First-principles data

Ni6PtMn [P4/mmm] | DFT (LDA) | electronic DOS in a window of about ±0.2 eV centered on the Fermi energy 1.737 states/eV per atom | spin polarisation near the Fermi level -14.03 % | highest spin moment of any atom 2.721 μB
GaCdS2Cl [P2/m] | DFT-r2SCAN | heat of formation -0.7 eV atom⁻¹
betaII-VLi3O4, ε_[010] = -0.8%, uniaxial | DFT-PBE | lattice parameter a 6.365 Å | lattice constant b 5.429 Å | lattice constant c 5.013 Å | mass per unit volume 2.603 g cm⁻³ | avg. NN distance r_NN 1.820 Å | shortest V–neighbor distance in the first coordination shell 1.726 Å; vs experimental value: VLi3O4 (Pmn21): a = 6.336, b = 5.456, c = 4.96 Å (powder X-ray diffraction, on the paper's own axes)
fluorite-type CoSi2, 6 GPa | DFT-PBE | electronic DOS in a window of about ±0.2 eV centered on the Fermi energy 0.337 states/eV per atom | average v_F 7.564 10⁵ m/s
ZrPbO3 [Amm2], (010) plane strained biaxially by -0.5% | GLLB-SC | calculated direct gap E_g,dir 4.998 eV
Cu3S2Se [P3m1], 3 GPa | PET-OMat-S (machine-learned potential) | elastic stiffness coefficient c44 8.60 GPa | Poisson's ratio (Voigt–Reuss–Hill average) 0.451 | polycrystalline longitudinal elastic wave velocity v_l 4.529 km/s | isotropic aggregate V_S 1.351 km/s | elastic Debye temperature θ_D 175.2 K
Cu5Au3Sb8 [P-3m1] | DFT-PBEsol | cell volume per atom 20 A^3/atom
MgZn4SeTe4 [Imm2], -1.2% uniaxial strain along [001] | DFT-PBE | hole conductivity effective mass (directional harmonic mean) 0.233 m_0 | elastic strain energy 0.473 meV per atom | longitudinal stress in uniaxial tension (+) or compression (−) -0.427 GPa
In5GaN6 [P-6m2] | DFT-PBEsol | electronic DOS in a window of about ±0.4 eV centered on the Fermi energy 0.162 states/eV per atom
V2HfC3 [C2/m] | SevenNet-l3i5 (machine-learned potential) (remark: without LO-TO splitting) | highest phonon wavenumber at q = 0 (without LO–TO splitting) 726 cm^-1
Sn2S3Se [P3m1], +2.25% shear strain between [11-20] and [1-100] | PBE+D3(BJ) | elastic strain energy 1.604 meV per atom | stress in shear 0.984 GPa
In [Fm-3m] | DFT (LDA) (remark: doubtful) | average v_F 14.60 10⁵ m/s
In2Ca2O5 [Ima2], (001) plane strained biaxially by +0.5% | DFT-PBE (remark: doubtful) | hole conductivity effective mass (directional harmonic mean) 0.918 m_0
zinc-blende GaP [F-43m], +2% uniaxial strain along [110], other dimensions held | PBE0@PBE | calculated band-gap energy 2.8 eV; vs experimental value: unstrained GaP (sphalerite, F-43m): band gap = 2.24 eV (298 K)
MoNb4CN4 [R3m], 7.5 GPa | DFT-r2SCAN | lattice parameter a 3.111 Å | lattice constant c 37.59 Å | mass per unit volume 8.471 g cm⁻³ | avg. NN distance r_NN 2.170 Å | ⟨d_NN⟩ (Mo site, 6-fold coordination) 2.173 Å
ThCu2Sn2 [P4/nmm] | DFT-r2SCAN | heat of formation -0.4 eV atom⁻¹